{"formula": "AuAl", "sg": "Cmmm", "xc": "DFT (r2SCAN)", "density of states within about 0.2 eV of the Fermi level [states/eV per atom]": 0.202, "mean Fermi velocity [10⁵ m/s]": 13.67}
{"formula": "GeS2", "sg": "P42/nmc", "xc": "PET-MAD-S 1.6 (machine-learned potential)", "remark": "doubtful: it includes the strain energy of another functional's geometry", "formation energy [eV/atom]": -0.4, "measured": "GeS2 (P21/c): formation enthalpy -125 kJ/mol (at 298 K, by fluorine bomb calorimetry)"}
{"formula": "Mg2Cd2I5Cl3", "case": "atomically thin sheet, biaxial in-plane strain ε = +2%", "xc": "hybrid DFT (HSE06)", "computed smallest direct gap [eV]": 3.368}
{"formula": "Hf2N2O", "sg": "C2/c", "xc": "HSEsol", "computed smallest direct gap [eV]": 3.181}
{"formula": "ordered Cd0.25Zn0.75Se", "sg": "P3m1", "xc": "DFT (r2SCAN)", "lowest optical phonon at the zone centre (negative if imaginary) [cm⁻¹]": 33.75}
{"formula": "InGaO3", "sg": "R-3", "xc": "DFT (r2SCAN)", "computed smallest direct gap [eV]": 2.558, "measured": "InGaO3 (β-Ga2O3 type, C2/m): band gap 3.3 eV (approximate)"}
{"formula": "Al3SbAs2", "sg": "P3m1", "xc": "B3PW91", "computed smallest direct gap [eV]": 1.884}
{"formula": "In6TeSe2S3", "sg": "Cm", "case": "under uniaxial strain of -3.6% in the [100] direction", "xc": "DFT (LDA)", "remark": "doubtful: it includes the strain energy of another functional's geometry", "energy relative to the unstrained cell [meV/atom]": 1.474}
{"formula": "rhombohedral barium titanium oxide", "case": "under uniaxial strain of -1% in the [0001] direction", "xc": "rigid-ion Morse (force field)", "remark": "doubtful", "volume [Å³/atom]": 13, "measured": "unstrained BaTiO3 (R3m): volume 12.83 Å³/atom (diffraction)"}
{"formula": "Sr2CaMoO6", "sg": "Fm-3m", "case": "P = 4.5 GPa", "xc": "DFT-PBE", "lattice constant a [Å]": 8.226, "density [g/cm³]": 4.860, "mean distance to the nearest neighbour [Å]": 2.139, "shortest distance from O to its first shell of neighbours [Å]": 1.910, "longest distance from O to its first shell of neighbours [Å]": 1.910, "change in volume [%]": -3.520}
{"formula": "ZrSnGe2O8", "sg": "P2/m", "xc": "SevenNet-0 (machine-learned potential)", "remark": "without LO-TO splitting", "highest zone-center phonon [cm-1]": 756}
{"formula": "Ge3C", "sg": "P-4m2", "case": "(110) plane strained biaxially by +2.4%", "xc": "DFT-PBEsol", "volume [Å³/atom]": 17}